Computed values

* WAs (I41md, #109): MACE-MPA-0 (machine-learned potential) stiffness matrix element C44 77.39 GPa
* NbNO5 (P4/nmm, #129): MACE-MPA-0 (machine-learned potential) stiffness matrix element C44 32.33 GPa, ν_VRH 0.318, polycrystalline longitudinal sound velocity 6.961 km s⁻¹, vt (polycrystal) 3.597 km s⁻¹, Debye temperature from elastic constants 532.3 K
* ordered In0.5Ga0.5Te (R3m, #160): MACE-MPA-0+D3(BJ) (machine-learned potential) stiffness matrix element C44 13.95 GPa, ν_VRH 0.244
* In3Ga2As2Sb3 (R3m): PET-OMAD-S (machine-learned potential) stiffness matrix element C44 20.71 GPa
* Sc2CN (R-3m, #166): PET-OMat-S (machine-learned potential) stiffness matrix element C44 105.3 GPa, ν_VRH 0.307, polycrystalline longitudinal sound velocity 8.468 km s⁻¹, vt (polycrystal) 4.471 km s⁻¹, Debye temperature from elastic constants 646.4 K
* CuAgLi4As2 (R3m, #160): PET-OMat-S (machine-learned potential) stiffness matrix element C44 22.08 GPa
* bcc Na: r2SCAN stiffness matrix element C44 6.24 GPa, ν_VRH 0.335; vs lab value: C44 4.26 GPa (bcc, single crystal), Poisson's ratio 0.32 (polycrystal)
* CeLaH6 (R-3m, #166): MACE-MPA-0 (machine-learned potential) stiffness matrix element C44 38.88 GPa
* Li3Ga (Fm-3m): PBE+D3 stiffness matrix element C44 34.25 GPa, ν_VRH 0.243
* BaSrGa10 (P6/mmm): PET-OMAD-S (machine-learned potential) stiffness matrix element C44 12.25 GPa
* Co3Fe (Pm-3m): PBEsol stiffness matrix element C44 148.7 GPa, largest atomic spin magnetic moment 2.484 μB
* fcc Cu: optB86b-vdW stiffness matrix element C44 83.07 GPa, ν_VRH 0.342, polycrystalline longitudinal sound velocity 4.949 km s⁻¹, vt (polycrystal) 2.427 km s⁻¹, Debye temperature from elastic constants 358.0 K; vs lab value: C44 75.5 GPa (fcc, single crystal, 298 K, adiabatic), Poisson's ratio 0.33 (polycrystal, cast), longitudinal speed of sound 4.66 km/s (ultrasonic), transverse speed of sound 2.27 km/s (298 K), Debye temperature 315 K (3-layer polytype, calorimetric, Debye curve matched to heat capacity at half of 3R)
* MnInCl3 (R3m, #160): PBEsol (remark: not the ground state) stiffness matrix element C44 15.82 GPa, largest atomic spin magnetic moment 4.330 μB, ν_VRH 0.306, polycrystalline longitudinal sound velocity 3.822 km s⁻¹, vt (polycrystal) 2.019 km s⁻¹, Debye temperature from elastic constants 231.3 K
* Mo (Im-3m, #229): LDA stiffness matrix element C44 108.3 GPa, ν_VRH 0.312, polycrystalline longitudinal sound velocity 6.701 km s⁻¹, vt (polycrystal) 3.505 km s⁻¹, Debye temperature from elastic constants 472.0 K; vs lab value: C44 109 GPa (single crystal, 293 K), Poisson's ratio 0.307, longitudinal speed of sound 6.29 km/s (293 K), transverse speed of sound 3.569 km/s (cubic, 0 K), Debye temperature 460 K (bcc)
* B2 AuMg: r2SCAN+rVV10 stiffness matrix element C44 59.57 GPa, ν_VRH 0.339, polycrystalline longitudinal sound velocity 3.669 km s⁻¹, vt (polycrystal) 1.813 km s⁻¹, Debye temperature from elastic constants 234.5 K
* Ru2ZrBa3O9 (P-3m1, #164): MACE-MPA-0 (machine-learned potential) stiffness matrix element C44 67.17 GPa
* Ga2TlP3 (I-4m2, #119), keeping the TlIn2P3 lattice: PET-OMat-S (machine-learned potential) stiffness matrix element C44 36.32 GPa, ν_VRH 0.088, polycrystalline longitudinal sound velocity 3.879 km s⁻¹, vt (polycrystal) 2.607 km s⁻¹, Debye temperature from elastic constants 282.1 K
* TiBi2MgS6 (R3, #146): PET-OMat-S (machine-learned potential) stiffness matrix element C44 23.34 GPa
* Cd2Zn3SeTe4 (R3m): Stillinger-Weber (force field) stiffness matrix element C44 19.28 GPa, ν_VRH 0.310, polycrystalline longitudinal sound velocity 3.715 km s⁻¹, vt (polycrystal) 1.951 km s⁻¹, Debye temperature from elastic constants 210.7 K
* fluorite-type CuAl2: PBE stiffness matrix element C44 62.52 GPa, ν_VRH 0.262, polycrystalline longitudinal sound velocity 6.563 km s⁻¹, vt (polycrystal) 3.726 km s⁻¹, Debye temperature from elastic constants 487.1 K; vs lab value: CuAl2 (I4/mcm): Poisson's ratio 0.34 (4.2 K, ultrasonic pulse-echo), Debye temperature 402 K (single crystal, from elastic constants, pulse-echo-overlap elastic constants at 4.2 K)
* Ge3C5 (P-43m, #215): PBEsol stiffness matrix element C44 219.9 GPa, ν_VRH 0.177, estimated Vickers hardness (empirical correlation) 27.55 GPa, polycrystalline longitudinal sound velocity 9.022 km s⁻¹, vt (polycrystal) 5.653 km s⁻¹, Debye temperature from elastic constants 857.3 K
* Pd3Ta (I4/mmm), on the lattice of Pd3Cu: EAM (force field) stiffness matrix element C44 131.6 GPa, ν_VRH 0.416, polycrystalline longitudinal sound velocity 5.518 km s⁻¹, vt (polycrystal) 2.095 km s⁻¹, Debye temperature from elastic constants 292.8 K
* AlGaIn2O6 (P-6m2, #187): MACE-MPA-0 (machine-learned potential) stiffness matrix element C44 99.54 GPa, ν_VRH 0.300, polycrystalline longitudinal sound velocity 6.702 km s⁻¹, vt (polycrystal) 3.582 km s⁻¹, Debye temperature from elastic constants 525.8 K
* CoNi2Mn (P3m1, #156): PET-OMat-S (machine-learned potential) stiffness matrix element C44 71.62 GPa, ν_VRH 0.247, polycrystalline longitudinal sound velocity 5.449 km s⁻¹, vt (polycrystal) 3.159 km s⁻¹, Debye temperature from elastic constants 472.5 K
* W2Hf3C5 (I-4m2): PET-MAD-S 1.6 (machine-learned potential) stiffness matrix element C44 77.95 GPa, ν_VRH 0.344, polycrystalline longitudinal sound velocity 5.062 km s⁻¹, vt (polycrystal) 2.469 km s⁻¹, Debye temperature from elastic constants 338.6 K
* InGaSeTe (R3m): PBE+D4 (remark: doubtful) stiffness matrix element C44 11.99 GPa, ν_VRH 0.265
* InSr2SbO6 (P4/mmm, #123): PBEsol stiffness matrix element C44 36.85 GPa, ν_VRH 0.303, polycrystalline longitudinal sound velocity 6.107 km s⁻¹, vt (polycrystal) 3.249 km s⁻¹, Debye temperature from elastic constants 451.6 K
* CSi5 (P3m1, #156): PET-MAD-S 1.6 (machine-learned potential) stiffness matrix element C44 60.37 GPa
* Al3N2As (P3m1): SevenNet-0 (machine-learned potential) stiffness matrix element C44 30.32 GPa, ν_VRH 0.345, estimated Vickers hardness (empirical correlation) 6.318 GPa, polycrystalline longitudinal sound velocity 6.853 km s⁻¹, vt (polycrystal) 3.334 km s⁻¹, Debye temperature from elastic constants 468.1 K
* VMoP2 (P-6m2): MACE-MPA-0 (machine-learned potential) stiffness matrix element C44 110.2 GPa
* ordered Ge0.2Si0.8C (R3m, #160): SevenNet-0 (machine-learned potential) stiffness matrix element C44 101.2 GPa
* Sn2PbSi (P3m1): PET-MAD-S 1.6 (machine-learned potential) stiffness matrix element C44 15.55 GPa, ν_VRH 0.319, polycrystalline longitudinal sound velocity 3.347 km s⁻¹, vt (polycrystal) 1.726 km s⁻¹, Debye temperature from elastic constants 180.0 K